DFT results

Crystal, Symmetry, System, Functional, Volume [Å³ per atom], measured
rhombohedral potassium niobate, -, -3% biaxial strain in the (11-20) plane, HSE06, 12, unstrained KNbO3 (P4mm): volume = 12.98 Å³/atom (diffraction)
CrNb9, No. 123, -, GFN1-xTB (tight binding), 18, -
Co2ScO6, No. 162, -, PBEsol, 10, -
Fe6AlSnC2, No. 139, -, PBEsol, 10, -
CoPtPd2, No. 119, -, PBEsol, 14, -
Sc3In5, No. 65, -, r2SCAN, 23, -
U2Fe3Si, No. 194, -, MACE-MPA-0 (machine-learned potential), 14, -
α-silver gallium oxide, No. 166, +2.25% biaxial strain in the (0001) plane, WC, 13, "unstrained AgGaO2 (Pna21): volume = 13.59 Å³/atom (293 K, diffraction)"